C4O2Te4 in P21/c
functional: DFT-LDA
remark: doubtful: it includes the strain energy of another functional's geometry
formation energy: 0.27 eV per atom

hollandite-type manganese dioxide
functional: AM05
remark: not the ground state; doubtful
mean electron effective mass: 2.75 electron masses

La3TeO3 in R-3
functional: SevenNet-l3i5 (machine-learned potential)
formation energy: -2.98 eV per atom

Cs2GaH4F in P4/mmm
functional: r2SCAN meta-GGA
mean electron effective mass: 0.48 electron masses

AgInVF6 in F-43m
functional: DFT (PBEsol)
density of states within about 0.2 eV of the Fermi level: 0.906 states/eV per atom
spin polarisation near the Fermi level: 100 %
largest spin moment on one atom: 0.789 μB

TiRuSi in Pnma, +2% axial strain in the [010] direction
functional: DFT (PBEsol)
energy relative to the unstrained cell: 1.982 meV/atom
uniaxial stress, positive in tension: 2.309 GPa

C10H10O2S2 in C2/c, +0.75% biaxial strain in the (010) plane
functional: r²SCAN+D3(BJ)
mean electron effective mass: 2.40 electron masses

SiGe in I-4m2
functional: AM05
volume: 16.6 Å³ per atom

V2GaB in P63/mmc
functional: DFT-LDA
volume: 11.9 Å³ per atom

delta-tungsten mononitride in P-6m2, strained +6.75% in shear between [0001] and [1-100]
functional: optB88-vdW
density of states within about 0.2 eV of the Fermi level: 0.559 states/eV per atom
mean Fermi velocity: 6.231 10⁵ m/s
energy relative to the unstrained cell: 14.56 meV/atom
shear stress: 6.415 GPa

Fe9Ge in C2/m
functional: MS0
density of states within about 0.2 eV of the Fermi level: 0.620 states/eV per atom
spin polarisation near the Fermi level: 7.13 %
largest spin moment on one atom: 2.386 μB

V3NbMn2 in P4/mmm
functional: DFT (PBEsol)
lowest optical phonon at the zone centre (negative if imaginary): 112.8 cm⁻¹

Re3Ge in I4/mmm
functional: r²SCAN-L
remark: doubtful: it includes the strain energy of another functional's geometry
formation energy: 0.42 eV per atom

WMo2S3Se3 in Cm
functional: rVV10
calculated band gap: 0.82 eV

Fe2TeSeS2 in Pm, at 12 GPa
functional: DFT (PBEsol)
density of states within about 0.2 eV of the Fermi level: 0.129 states/eV per atom

KAg2PO4 in I-42m
functional: TASK
calculated smallest direct gap: 3.229 eV

niobium monoselenide in P63/mmc
functional: HSE06 hybrid DFT
volume: 17.3 Å³ per atom

carbon dioxide in Pnma, at 2 GPa
functional: rev-vdW-DF2
volume: 12.4 Å³ per atom
experiment: CO2 (Pa-3) at ambient pressure: volume = 14.82 Å³/atom (150 K, diffraction)

Sc4InSnC2 in P-6m2
functional: r²SCAN+SOC
volume: 18.4 Å³ per atom

SrPtGa2Si in I4mm, at 10 GPa
functional: DFT (PBEsol)
volume: 17.9 Å³ per atom

C9H6AuClN3PS3 in P-1, at 6 GPa
functional: rVV10
remark: doubtful: the cell isn't fully relaxed
volume: 11.2 Å³ per atom
experiment: C9H6AuClN3PS3 (P-1) at ambient pressure: volume = 14.09 Å³/atom (100 K, diffraction)

Ta2MoWN2 in P21/m
functional: DFT (PBEsol)
calculated band gap: 0.00 eV

MgHg2Zn3Se6 in Cm
functional: DFT-LDA
remark: doubtful: it includes the strain energy of another functional's geometry
formation energy: -0.57 eV per atom

palladium silicide in P-62m, +1.5% axial strain in the [11-20] direction
functional: r2SCAN meta-GGA
density of states within about 0.2 eV of the Fermi level: 0.198 states/eV per atom
energy relative to the unstrained cell: 0.807 meV/atom
uniaxial stress, positive in tension: 1.289 GPa